Computed values

We ran PBEsol on Ge$_2$Sb$_2$Te$_5$ [Cm, monoclinic] (under uniaxial strain of +1.2% in the [001] direction) and found that its volume is 30 Å³ per atom.
When LiCdH$_2$ [P4/mmm, tetragonal] is calculated with r2SCAN, the volume is 12 Å³ per atom.
When CuZnO$_2$ [P$\bar{4}$m2, tetragonal] is calculated with SevenNet-l3i5 (machine-learned potential), the volume is 12 Å³ per atom.
We ran LDA on CaSnO3 [P4mm] and found that its volume is 13 Å³ per atom. When CaSnO3 (Pm-3m) is measured, the volume is 10.97 Å³/atom (diffraction).
When MgNi$_4$O$_8$ [R$\bar{3}$m, rhombohedral] is calculated with PBEsol, the volume is 10 Å³ per atom.
When SnSi3Ge4 [Cm] (Cm order with 42% unlike pairs) is calculated with CHGNet 0.3.0 (machine-learned potential), the volume is 24 Å³ per atom.
When Hg$_7$S$_6$Se [Imm2, orthorhombic] is calculated with Stillinger-Weber (force field), the volume is 26 Å³ per atom.
We ran AM05 on wurtzite Si$_{0.5}$Ge$_{0.5}$ and found that its volume is 22 Å³ per atom.
When ordered GeS$_{0.25}$Se$_{0.25}$Te$_{0.5}$ [Pm, monoclinic] is calculated with rVV10, the volume is 27 Å³ per atom.
When NbMoSn2S8 [Pmm2] is calculated with PBE+D3(BJ), the volume is 20 Å³ per atom.
When ordered AgIn$_{0.5}$Ga$_{0.5}$Te$_2$ [Aem2, orthorhombic] is calculated with LDA, the volume is 31 Å³ per atom.
We ran LDA on ordered Mg$_3$P$_{0.5}$As$_{1.5}$ [R$\bar{3}$m, rhombohedral] and found that its volume is 22 Å³ per atom.